First-principles data

Within HSE06, Na$_7$Lu$_8$AuS$_{16}$ (space group Cm) (no spin) is found to have a theoretical band gap E$_g$ of 2.8 eV.
In the lab, SrAlSiH (P3m1) shows a band gap of 0.63 eV (powder, optical absorption). SrAlSiH (space group P3m1) was studied in HSE06, where its theoretical band gap E$_g$ equals 1.1 eV.
Within HSE06, Si31Bi (space group I-43m) is found to have a theoretical band gap E$_g$ of 0.0 eV.
ordered In$_{0.0625}$Ga$_{0.9375}$N (space group P3m1) was studied in r2SCANh, where its theoretical band gap E$_g$ equals 2.8 eV.
Within r2SCAN, HfSi$_{31}$ (space group I$\bar{4}$3m) is found to have a theoretical band gap E$_g$ of 0.7 eV.
Experiment gives HfB2 (P6/mmm) a band gap of 0 eV (a metal, no gap). Within r2SCAN+rVV10, hexagonal HfB$_2$ is found to have a theoretical band gap E$_g$ of 0.0 eV.
Ga$_{27}$SbAs$_{26}$ (space group F$\bar{4}$3m) was studied in HSE06, where its theoretical band gap E$_g$ equals 1.3 eV.